1. C31H27NO in #1, -1.2% biaxial strain in the (100) plane: SCC-DFTB+LJ (tight binding) theoretical band gap 2.29 eV
2. ZnInGaSe3Te in #1, +1.2% uniaxial strain along [100]: HSE06 theoretical band gap 1.95 eV
3. V3Ru2 in #123, -2% biaxial strain in the (110) plane: WC theoretical band gap 0.00 eV
4. Bi2InS4I in #12, +1.5% biaxial strain in the (001) plane: WC theoretical band gap 1.17 eV
5. PdPtSi2 in #99, -0.5% uniaxial strain along [100]: HSE03 theoretical band gap 0.00 eV
6. MnGa2SbO8 in #65, at 20 GPa: v2-sregTM theoretical band gap 0.00 eV
7. SnSi4 in I-4m2: PBEsol (remark: doubtful: the gap is so narrow that the bands may be crossed or inverted) theoretical band gap 0.10 eV
8. Hf3NbO8 in #115, -1.5% biaxial strain in the (001) plane: rev-vdW-DF2 theoretical band gap 0.00 eV
9. Ta2Ni3PdAu2 in #21: HSE06 theoretical band gap 0.00 eV
10. V5Se2 in #139: HSE06+D3(BJ) theoretical band gap 0.00 eV
11. Cr2Ni3Ir3 in #69: PBEsol theoretical band gap 0.00 eV
12. SrCuSF in #129: TPSS theoretical band gap 1.57 eV; vs experiment: band gap = 3.1 eV
13. SeBr3 in #8, at 2 GPa: sX-LDA theoretical band gap 2.01 eV
14. Ga2AsTe in P63/mmc: HSE12 theoretical band gap 0.00 eV
15. Ga4NAs2Sb in #160: LDA theoretical band gap 0.00 eV
16. CdSnZn2Te4 in #5: r²SCAN theoretical band gap 0.57 eV